compound	symmetry	system	lab value	functional	remark	highest phonon wavenumber at q = 0 (without LO–TO splitting) [cm^-1]
BaSnN3	Pm-3m	under 3 GPa	-	DFT (r2SCAN)	without LO-TO splitting	677
Ti2Nb3VN6	Cm	-	-	PET-OMat-S (machine-learned potential)	without LO-TO splitting	640
Ge2ZrSnO6	R3m	under 9 GPa	-	DFT (PBEsol)	without LO-TO splitting	850
hexagonal Gd2O3	-	-	Gd2O3 (Ia-3): highest zone-centre phonon = 569 cm⁻¹ (powder, Raman)	SevenNet-0 (machine-learned potential)	without LO-TO splitting	453
Cu2ClI	P3m1	-	-	SevenNet-0 (machine-learned potential)	without LO-TO splitting	226
Sr2SnPbO6	P4/mmm	-	-	MACE-MPA-0 (machine-learned potential)	without LO-TO splitting	678
ScZrH4	R-3m	-	-	PET-MAD-S 1.6 (machine-learned potential)	without LO-TO splitting	1336
SnSi5	P2/m	-	-	PET-OMAD-S (machine-learned potential)	without LO-TO splitting	486
Mg3Al2O6	R3m	-	-	DFT (PBEsol)	without LO-TO splitting	740
CdHgS2	P-4m2	-	-	DFT (PBE)	without LO-TO splitting	264
Li3P	P6/mmm	-	-	DFT (PBEsol)	without LO-TO splitting	550
AlB3N3As	Pmm2	-	-	PBE+D3(BJ)	without LO-TO splitting	1327
HfZr2Zn	Fm-3m	-	-	DFT (PBE)	without LO-TO splitting	161
In4AlN5	I4/mmm	-	-	DFT (PBEsol)	without LO-TO splitting	713
Ir6MoSi6	P6/mmm	-	-	MACE-MPA-0 (machine-learned potential)	without LO-TO splitting	482
Fe2PtCo	Cmmm	-	-	SevenNet-0 (machine-learned potential)	without LO-TO splitting	216